Calculated properties

With r²SCAN, we obtain for SrCu2Sn2 [C2/m] a heat of formation of -0.38 eV atom⁻¹.
With HSE06, we obtain for tetragonal LiCu$_{2}$AsS$_{4}$ [No. 121] a theoretical band gap E$_{g}$ of 1.70 eV.
Calculations on a (010)-oriented monoclinic CsLiSO$_{3}$·2H$_{2}$O surface [No. 8] with r²SCAN yield an E$_{surf}$ of 0.43 J m-2.
With derived from r²SCAN and from AFQMC on cohesion (with the RPA's size correction), we obtain for Be3N2 [P63/mmc] an AFQMC cohesive energy density of 0.7745 eV/Å³.
With r²SCAN, we obtain for a (102)-oriented orthorhombic LiCaAs surface [No. 62] an E$_{surf}$ of 0.84 J m-2.
With r²SCAN, we obtain for orthorhombic Y$_{2}$S$_{3}$ [No. 62] a mass per unit volume of 4.20 g cm⁻³, a signed distance to the hull of all other phases (positive above) of 17 meV/atom and an atomization energy per atom of 5.81 eV atom⁻¹. Experimentally, Y2S3 (P21/m) has a cohesive energy of 5.91 eV per atom (heats of formation). Experimentally, Y2S3 (δ, P21/m) has a density of 3.87 g/cm³.
With r²SCAN, we obtain for monoclinic Ag$_{5}$V$_{12}$O$_{32}$ [No. 8] a heat of formation of -2.18 eV atom⁻¹.
With r²SCAN+rVV10, we obtain for Ho3ScO6 [R-3] a mean atomic volume of 13.8 A^3/atom.
With r²SCAN, we obtain for hexagonal Zr$_{3}$Ti$_{2}$Ga$_{3}$ [No. 193] a K$_{0}$ of 118 GPa.
With diffusion Monte Carlo on cohesion (with LDA's fixed nodes, against r²SCAN+rVV10), we obtain for rhombohedral Cs$_{2}$Ba$_{2}$O$_{3}$ [No. 166] a diffusion Monte Carlo correction to the cohesive energy of -0.24 eV atom⁻¹.
Calculations on tetragonal Zr$_{4}$FeRh [No. 97] with r²SCAN yield a maximum local magnetic moment of 2.53 Bohr magnetons, a magnetization of 0.22 T, a magnitude of the spin polarization at the Fermi level of 3 % and an energy of the lowest non-ferromagnetic order relative to the ferromagnetic state of 17 meV per magnetic atom.
With PBEsol+DMFT at 600 K with a fixed double counting, we obtain for cubic CrB$_{4}$ [No. 229] a share of the density of states projected onto magnetic ions at the poorer gap edge in dynamical mean-field theory (0 if there is no gap or a wide band sets it) of 0.00 %.
With HSE06, we obtain for orthorhombic As$_{2}$Se$_{5}$ [No. 43] a theoretical band gap E$_{g}$ of 2.39 eV.
Calculations on monoclinic LiZnBO$_{3}$ [No. 9] with the RPA on formation and cohesion (on r²SCAN's orbitals) yield an E$_{coh}$ (RPA) of 4.89 eV atom⁻¹ and an ACFDT-RPA formation energy of -2.303 eV atom⁻¹.
With r²SCAN, we obtain for the (131) surface of CaRh5P3 [Cmcm] an E$_{surf}$ of 1.47 J m-2.
Calculations on trigonal K$_{2}$LiMnH$_{6}$ [No. 164] with the RPA on a reaction (on r²SCAN's orbitals) yield an average energy to remove all H$_{2}$ in the random phase approximation of 0.80 eV per molecule.
Calculations on a (321)-oriented cubic La$_{12}$Ni$_{6}$Zn surface [No. 204] (spin-restricted) with r²SCAN (remark: perhaps lowered by a distortion) yield an E$_{surf}$ of 0.88 J m-2.
With r²SCAN, we obtain for a (21$\bar{3}$1)-oriented hexagonal CaIr$_{3}$B$_{2}$ surface [No. 191] an E$_{surf}$ of 2.18 J m-2.
Calculations on monoclinic FeCoAs$_{4}$ [No. 10] with r²SCAN yield a K$_{0}$ of 135 GPa.
With RPBE against the same mixture relaxed again, we obtain for NbRh6Be5 [Immm] (compare: mixture) an E$_{RPBE}$(compound) − E$_{RPBE}$(competing-phase mixture) of 0.0 meV/atom.
Calculations on β-MgSO$_{4}$ with HSE06 yield a theoretical band gap E$_{g}$ of 7.84 eV.
With r²SCANh, we obtain for monoclinic V$_{2}$O$_{3}$ [No. 15] a theoretical band gap E$_{g}$ of 1.40 eV. When it is measured, the band gap is 0.6 eV (at an unstated temperature).
With r²SCANh, we obtain for rhombohedral Li$_{4}$Fe$_{3}$GaO$_{8}$ [No. 166] a heat of formation of -2.03 eV atom⁻¹.
Calculations on CuBSeS [Cc] with HSE06 yield a theoretical band gap E$_{g}$ of 2.37 eV.